First-principles data

Task: estimate the SevenNet-0 (machine-learned potential) result for O₂SbSc₄Te (P6̄m2) (remark: without LO-TO splitting).
Answer: top optical phonon 334 cm⁻¹

Task: estimate the PBEsol result for BaCaSr₂Te₄ (P2/m) (+1% biaxial strain parallel to (100)) (remark: without LO-TO splitting).
Answer: top optical phonon 165 cm⁻¹

Q: What does PBEsol give for Mg₂Se₄Ti (Fd3̄m) (1.5 GPa) (remark: without LO-TO splitting)?
A: The top optical phonon is 335 cm⁻¹.

Q: What does SevenNet-0 (machine-learned potential) give for Au₂BaLaSn₂ (P3̄m1) (remark: without LO-TO splitting)?
A: The top optical phonon is 128 cm⁻¹.

Task: estimate the PBEsol result for Ba3Sr4O7 (Immm) (remark: without LO-TO splitting).
Answer: top optical phonon 431 cm⁻¹

Task: estimate the HISS result for CrNZr (P4/nmm) (remark: without LO-TO splitting).
Answer: top optical phonon 567 cm⁻¹

Q: What does PBEsol give for LaO₄Ta (I4₁/a) (+1.2% biaxial strain parallel to (001)) (remark: without LO-TO splitting)?
A: The top optical phonon is 800 cm⁻¹.
Experimentally, unstrained LaO4Ta (P21/c) has a highest zone-centre phonon of 832 cm⁻¹ (polycrystal, 97.5% dense, infrared reflectivity fit).

Q: What does r2SCAN give for Cl₆K₂RbSc (R3̄) (remark: without LO-TO splitting)?
A: The top optical phonon is 282 cm⁻¹.